First-principles data

rock-salt AlN by DFT (LDA) → volume 8.0 Å^3/atom; vs experimental value: AlN (P63mc): volume 10.43 Å³/atom (diffraction)
Mg2AlNO2 (Cmc21, No. 36) by DFT-HSE06 → volume 11.4 Å^3/atom